Simulation summary

LDA gives KLuTe$_{2}$ (potassium lutetium telluride) in R-3m a formation energy of -1.34 eV/atom.
r2SCAN predicts that ordered BaS$_{0.25}$Se$_{0.75}$ in Cmmm (remark: without LO-TO splitting) has a highest zone-center phonon of 176 cm-1.
HSE06+D3(BJ) gives ZnCuO$_{2}$ (zinc copper oxide) in P4/mmm a calculated band gap of 0.00 eV.
Experiment gives GeO8Zr3 (I-42m) a volume of 10.91 Å³/atom (diffraction). MS0 gives GeO$_{8}$Zr$_{3}$ in I-42m a volume of 11.0 Å³/atom.
r2SCAN gives ordered AlAs$_{0.5}$Sb$_{0.5}$ in Pmn2$_{1}$ (P = 4.5 GPa) a calculated band gap of 1.04 eV.
r2SCAN gives ordered Hf$_{0.5}$Zr$_{1.5}$Au in P4mm a lattice constant a of 3.281 Å, a lattice constant c of 11.67 Å, a density of 11.18 g/cm³ and a mean distance to the nearest neighbour of 2.968 Å.
LDA predicts that Ag$_{2}$CaS$_{4}$Si in I-42m (remark: doubtful: it includes the strain energy of another functional's geometry) has a formation energy of -0.88 eV/atom.
r2SCAN+D3(BJ)+SOC gives 1T-S$_{2}$V a magnetic moment of 0.32 μB/atom.
AM05 predicts that CN$_{2}$Ru$_{2}$Ti in Cm has a density of states within about 0.2 eV of the Fermi level of 0.554 states/eV per atom.
PBEsol gives Cl$_{3}$FRbSb in P1 (remark: doubtful) a hole mass (harmonic mean over directions) of 1.861 m_e.
PBEsol predicts that ordered ZnSe$_{0.25}$S$_{0.5}$Te$_{0.25}$ in Cm (uniaxial [100] strain of +2.4%) has a lowest optical phonon at the zone centre (negative if imaginary) of 49.33 cm⁻¹.
PBEsol gives Bi$_{3}$BrI$_{2}$Sr$_{6}$ in C2/m an electron effective mass of 0.15 m_e.
PET-MAD-S 1.6 (machine-learned potential) gives Cs2Nb2TeSSe4 in P1 a shear modulus (Hill average) of 7.65 GPa, a Young's modulus (Hill average) of 19.89 GPa, a Poisson's ratio (Hill average) of 0.301, a longitudinal speed of sound in a polycrystal of 2.439 km/s, a transverse speed of sound in a polycrystal of 1.302 km/s and an elastic Debye temperature of 133.5 K.
SCAN predicts that Ba$_{3}$MgO (barium magnesium oxide) in Pm-3m (biaxially strained by +2% in the (001) plane) has a density of states within about 0.2 eV of the Fermi level of 0.879 states/eV per atom, an energy relative to the unstrained cell of 1.198 meV/atom and a mean in-plane stress, positive in tension of 0.424 GPa.
r2SCAN gives the Cu-Pt-Cd compound Cu$_{3}$PtCd$_{8}$ in Pm-3m a volume of 20.4 Å³/atom.
HISS predicts that the Ca-Sc-Ta-Ir compound CaScTaIr$_{2}$ in I-4m2 has a density of states within about 0.2 eV of the Fermi level of 0.498 states/eV per atom.